Task: estimate the PBEsol+U result for copper(II) metavanadate (P-1, triclinic) (-1.6% equibiaxial strain in (001)).
Answer: max. atomic spin moment m_s 0.677 μ_B
Experiment gives unstrained CuV2O6 (triclinic, P-1) an ordered moment of 0.72 μB (for Cu, 0 K, powder neutron diffraction with NMR extrapolation).

Q: What does mBJ give for PbVO3 (P21/m) (spins alternating (010) planes)?
A: The max. atomic spin moment m_s is 0.921 μ_B.

Task: estimate the HLE17 result for Ba2MnO3 (P-3m1).
Answer: max. atomic spin moment m_s 4.636 μ_B

Q: What does HSE06 give for Pb2Cu2CoO2S2 (I4/mmm, tetragonal)?
A: The max. atomic spin moment m_s is 2.443 μ_B.